Simulation summary

Measurements on GeLi2S4Zn (Pc) find a volume of 19.84 Å³/atom (296 K, diffraction). Within PBEsol, GeLi2S4Zn (C2, No. 5) is found to have an atomic volume of 20 Å3/atom. Hf4N4NbTa3 (I4mm, No. 107) was studied in PBEsol, where its atomic volume equals 14 Å3/atom.